DFT results

(NH₄)₂Mn₃(P₂O₇)₂·2H₂O in P2₁/c, monoclinic
functional: r2SCAN+U+rVV10
shear modulus: 22.1 GPa
Young's modulus: 58.6 GPa
Poisson ratio: 0.33
density: 2.71 g/cm³
hydrostatic bulk modulus: 56.1 GPa
universal anisotropy index: 0.88

Sr₂IrPd₃Ge₄ in P4̄m2, tetragonal
functional: r²SCAN
shear modulus: 33.3 GPa
Young's modulus: 89.8 GPa
Poisson ratio: 0.35
density: 8.35 g/cm³
hydrostatic bulk modulus: 97.0 GPa
universal anisotropy index: 1.2

Na₂ZnAlF₇ weberite
functional: r²SCAN
shear modulus: 37.8 GPa
Young's modulus: 96.3 GPa
Poisson ratio: 0.27
density: 3.44 g/cm³
hydrostatic bulk modulus: 70.3 GPa
universal anisotropy index: 0.16

AgIn₃Sn₂S₈ in R3m, rhombohedral
functional: r²SCAN
shear modulus: 10.8 GPa
Young's modulus: 30.3 GPa
Poisson ratio: 0.41
density: 4.71 g/cm³
hydrostatic bulk modulus: 54.0 GPa
universal anisotropy index: 7.9

LiEuSb in Pnma, orthorhombic
functional: r2SCAN+rVV10
shear modulus: 32.4 GPa
Young's modulus: 76.0 GPa
Poisson ratio: 0.17
density: 6.07 g/cm³
hydrostatic bulk modulus: 38.5 GPa
universal anisotropy index: 0.24

Cs₂Ru(NO)(C₂O₄)Cl₃ in P1̄, triclinic
functional: r²SCAN
shear modulus: 6.3 GPa
Young's modulus: 16.5 GPa
Poisson ratio: 0.31
density: 3.28 g/cm³
hydrostatic bulk modulus: 13.8 GPa
universal anisotropy index: 0.86

MgRuSbO₆ in P4₂nm, tetragonal
functional: r²SCAN
shear modulus: 92.4 GPa
Young's modulus: 239 GPa
Poisson ratio: 0.29
density: 5.77 g/cm³
hydrostatic bulk modulus: 189 GPa
universal anisotropy index: 2.2

ScMnNiSi₂ in I4̄m2, tetragonal
functional: r²SCAN
shear modulus: 66.9 GPa
Young's modulus: 170 GPa
Poisson ratio: 0.27
density: 4.89 g/cm³
hydrostatic bulk modulus: 125 GPa
universal anisotropy index: 0.08

TiNiCuZn in F-43m
functional: r²SCAN
shear modulus: 56.0 GPa
Young's modulus: 151 GPa
Poisson ratio: 0.35
density: 7.71 g/cm³
hydrostatic bulk modulus: 162 GPa
universal anisotropy index: 2.4

rock-salt NbC in Fm3̄m, cubic
functional: r²SCAN
shear modulus: 215 GPa
Young's modulus: 524 GPa
Poisson ratio: 0.22
density: 7.74 g/cm³
hydrostatic bulk modulus: 313 GPa
universal anisotropy index: 0.21
lab value: shear modulus = 188 GPa (B1, 300 K), Young's modulus = 488 GPa (room-temperature experiment of Brown et al. 1966), Poisson's ratio = 0.21 (fcc), density = 7.82 g/cm³ (cubic, 298 K), bulk modulus = 296 GPa

Ba₂LaMg₉ in R3̄m, rhombohedral
functional: r²SCAN
shear modulus: 12.8 GPa
Young's modulus: 33.5 GPa
Poisson ratio: 0.31
density: 2.91 g/cm³
hydrostatic bulk modulus: 28.9 GPa
universal anisotropy index: 0.22

perovskite LaZrO₂N
functional: r²SCAN
shear modulus: 93.7 GPa
Young's modulus: 240 GPa
Poisson ratio: 0.28
density: 6.51 g/cm³
hydrostatic bulk modulus: 180 GPa
universal anisotropy index: 0.27